Calculated properties

Sr3Bi2 (tristrontium dibismuthide) in R-3 by PET-OMat-S (machine-learned potential) => volume per atom 41.1 Å³/atom
TiCu2 in P6/mmm by DFT (PBEsol) => volume per atom 12.8 Å³/atom
Ag2GeS2Te in Cmc21 by DFT (r2SCAN) => volume per atom 25.2 Å³/atom
Zn2Ni3Ba in P6/mmm by hybrid DFT (HSE06) => volume per atom 16.4 Å³/atom
Mo2CaO4 in I41/amd, +3.6% uniaxial strain along [100] by DFT (PBEsol) => volume per atom 11.6 Å³/atom
Ni3Sr2 in Immm by AM05 => volume per atom 19.5 Å³/atom
TaO in Fm-3m by DFT (r2SCAN) => volume per atom 11.2 Å³/atom [expt.: volume 10.81 Å³/atom (diffraction)]
CuW in P63/mmc by HISS => volume per atom 14.8 Å³/atom
GaFrO2 in I-42d by AM05 => volume per atom 18.4 Å³/atom
GaPdRuZr in F-43m by DFT (r2SCAN) => volume per atom 15.9 Å³/atom
SnHgAu2S3Te in Cm by rev-vdW-DF2 => volume per atom 26.9 Å³/atom
CdHf5 in P4/mmm, +2% uniaxial strain along [100] by hybrid DFT (HSE06) => volume per atom 22.6 Å³/atom
AuRbSe in Cmcm by r2SCAN+D3(BJ) => volume per atom 31.5 Å³/atom [expt.: volume 31.76 Å³/atom (diffraction)]
3C-aluminium nitride, +1.5% uniaxial strain along [001] by PET-MAD-S 1.6 (machine-learned potential) => volume per atom 10.5 Å³/atom [expt.: unstrained AlN (P63mc): volume 10.43 Å³/atom (diffraction)]
NbRh3 in Pm-3m, -2% biaxial strain in the (111) plane by DFT (PBEsol) => volume per atom 13.8 Å³/atom [expt.: unstrained NbRh3 (Pm-3m): volume 14.34 Å³/atom (diffraction)]
SrNa2O2 in P-3m1 by SevenNet-0 (machine-learned potential) => volume per atom 15.7 Å³/atom
ZnGa2Se2 in R-3m by DFT (LDA) => volume per atom 24.1 Å³/atom
Cd2PbSeTe2 in Cm, +1.5% uniaxial strain along [010] by DFT (r2SCAN) => volume per atom 36.5 Å³/atom
Ga2SbS4 in I4/m by PET-OMAD-S (machine-learned potential) => volume per atom 22.6 Å³/atom
AlGa2InP4 in P-42m, +1% biaxial strain in the (001) plane by GFN1-xTB (tight binding) => volume per atom 23.1 Å³/atom
stannite-type ZnCu2GeTe4 by HISS => volume per atom 27.1 Å³/atom
half-Heusler lithium zinc arsenide, at 4.5 GPa by DFT (LDA) => volume per atom 15.4 Å³/atom
Ba2C3 in Pnnm by PBEsol+D3(BJ) => volume per atom 21.9 Å³/atom
W2YNaO8 in I-4 by DFT (PBEsol) => volume per atom 12.5 Å³/atom
Ni2PdMoGe2 in P4mm, -0.5% uniaxial strain along [001] by SevenNet-l3i5 (machine-learned potential) => volume per atom 13.8 Å³/atom
CsGeF3 in R3c by DFT (r2SCAN) => volume per atom 21.9 Å³/atom
CdZn2Te3 in Cmc21 by DFT (PBEsol) => volume per atom 29.8 Å³/atom
Pb6SSe5 in C2/m by PET-OMAD-S (machine-learned potential) => volume per atom 28.0 Å³/atom
Pt2Au in Fmmm by DFT (r2SCAN) => volume per atom 16.0 Å³/atom
Sn4SiGe5 in Imm2, -1% biaxial strain in the (010) plane by hybrid DFT (HSE06) => volume per atom 26.8 Å³/atom
Ga3Mo3Nb3Ti2Sc in Cmm2 by PET-OMAD-S (machine-learned potential) => volume per atom 16.2 Å³/atom
ZnCuAs in P63mc, +0.8% biaxial strain in the (11-20) plane by DFT (PBEsol) => volume per atom 17.6 Å³/atom